Calculated properties

[GGA-PBEsol] CaMn2O5 (calcium manganese oxide) (Pmmn), +2% uniaxial strain along [001]: magnetic moment per atom = 0.00 μ_B/atom
[WC] UAl2 (uranium dialuminide) (Fd-3m): magnetic moment per atom = 0.75 μ_B/atom
[GGA-PBEsol] UMn2Ge2 (uranium manganese germanide) (I4/mmm): magnetic moment per atom = 1.15 μ_B/atom [experiment: saturation moment per atom = 1.23 μB (single crystal, pulsed-field magnetisation along the easy c axis)]
[r²SCAN] HfCo2P2 (hafnium cobalt phosphide) (I4/mmm): magnetic moment per atom = 0.26 μ_B/atom
[MS-PBEl] Rb2IrCl2Br4 (I4/mmm): magnetic moment per atom = 0.11 μ_B/atom
[MS2] intermetallic FeCoPtNi (Pmmm): magnetic moment per atom = 1.48 μ_B/atom [experiment: FeCoPtNi (alloy, Fm-3m): saturation moment per atom = 1.452 μB (50 K, isothermal magnetization)]
[r²SCAN] intermetallic Mo3Pt12Al (P4/mmm): magnetic moment per atom = 0.34 μ_B/atom
[r²SCAN] intermetallic TiCo7 (P-6m2), -1.5% biaxial strain in the (0001) plane (remark: doubtful): magnetic moment per atom = 1.22 μ_B/atom
[PBEsol+SOC] intermetallic MnIr2Al3 (P4/mmm): magnetic moment per atom = 0.26 μ_B/atom
[r2SCAN-L] Mn2Ga2S5 (manganese gallium sulfide) (P-3m1), spins ferromagnetic: magnetic moment per atom = 1.11 μ_B/atom
[LDA] Mg2Sc2Co (I4/mmm), at 4 GPa: magnetic moment per atom = 0.07 μ_B/atom
[LDA] PbIrF6 (lead iridium fluoride) (R-3): magnetic moment per atom = 0.12 μ_B/atom